DFT results

LiMoO3 (Imm2) / r²SCAN / density: 4.83 g/cm³ / cohesive energy: 5.33 eV/atom / states at Fermi level: 0.247 per eV per atom
Na2PdAg3 (R-3m) / GGA-PBE / volume: 21 Å³ per atom
Ba3Au2 (P4/mbm) / r²SCAN / magnetic moment: 0.0 μB per atom
Zr5Sn3 (P63/mcm) / r2SCAN+rVV10 / highest plasma frequency of any direction: 3.10 eV / difference between the highest and the lowest plasma frequency: 0.99 eV
PbZr(BO3)2 (R-3) / r²SCAN / density: 5.57 g/cm³ / energy above competing phases: 6 meV/atom / cohesive energy: 6.50 eV/atom
BaAg2S2 (I4_1/amd) / r2SCAN, averaged at 300 K / mean hole mass: 0.80 mₑ
SrZnF4 (Cmc21) / r²SCAN / density: 4.64 g/cm³ / energy above competing phases: 15 meV/atom / cohesive energy: 4.53 eV/atom
NaHSe (P2_1/m) / r2SCAN+rVV10 / magnetic moment: 0.0 μB per atom
HfZrN2S (P3m1) / r²SCAN / density: 7.60 g/cm³ / energy above competing phases: 14 meV/atom / cohesive energy: 6.89 eV/atom
Cs2Sn2O3 (P2_1) / r2SCAN+rVV10, averaged at 300 K / mean hole mass: 1.62 mₑ
SnF2 (P-42_1m) / r²SCAN / magnetic moment: 0.0 μB per atom
ZnGa2TiN4 (I-42m), temperature: 300 / r²SCAN / lattice thermal conductivity in its best direction at 300 K by the Boltzmann equation in r2SCAN: 61.58 W/(m K) / mean lattice thermal conductivity with one isotope of each element at 300 K by the Boltzmann equation in r2SCAN: 64.81 W/(m K) / share of the heat-carrying phonons' scattering that is by four-phonon collisions at 300 K by the Boltzmann equation in r2SCAN: 4 % / free path beyond which half of the heat is carried at 300 K by the Boltzmann equation in r2SCAN: 241.3 nm
Li3Cu2P2 (P-4m2) / r²SCAN / formation energy: -0.5 eV per atom
RuOsIrBe (P4mm) / r²SCAN / depth of absorption at 30.4 nm by TDDFT: 18.0 nm / depth of absorption at 58.4 nm by TDDFT: 4.4 nm / reflectance at 30.4 nm by TDDFT: 1.47 % / reflectance at 58.4 nm by TDDFT: 31.6 %
orthorhombic CuSe2 / r2SCAN+rVV10 / volume: 19 Å³ per atom; vs experiment: volume 20.40 Å³/atom (diffraction)
CaMg2P2 (P-3m1) / a calculation of effective masses (r2SCAN on HSE06's structure, without spin-orbit coupling) / hole mass in the lightest direction: 0.25 mₑ / hole mass in the heaviest direction: 1.18 mₑ / holes' distance to the next band at their edge: 0.14 eV / electrons' least distance to the next band, among the states near their edge: 1.30 eV / holes' least distance to the next band, among the states near their edge: 0.05 eV
Ba3In2O5F2 (I4/mmm) / HSE / electronic permittivity: 3.38 / lowest optical vibration at Γ: 49 cm⁻¹ / highest vibration at Γ, with the longitudinal shift: 711 cm⁻¹
TlSH (P21/m) / r2SCAN+rVV10 / density: 6.39 g/cm³ / energy above competing phases: 10 meV/atom / cohesive energy: 2.88 eV/atom
BaBiTe3 (P4/nmm) / r²SCAN / width of the hyperbolic range of photon energy: 1.01 eV / chroma C*: 6 / lightness L*: 82 / redness a*: -3 / yellowness b*: 5 / least plasma energy over polarisations: 0.09 eV
SrIn6 (P4/nbm) / r²SCAN / formation energy: -0.3 eV per atom
MgRuB2 (Pnma) / r2SCAN, from the Fermi surface / mean plasma frequency: 2.37 eV
K2BeSnSb2 (R3m) / r²SCAN / volume: 32 Å³ per atom
In2O2(CO3) (P1) / a calculation of effective masses (r2SCAN on HSE06's structure, without spin-orbit coupling) / distance from the holes' edge to the other spin's: 0.00 eV
Na2BaSnS4 (I-42d) / GW (G₀W₀@r2SCAN) / computed band gap: 3.6 eV; vs experiment: band gap 3.27 eV (powder)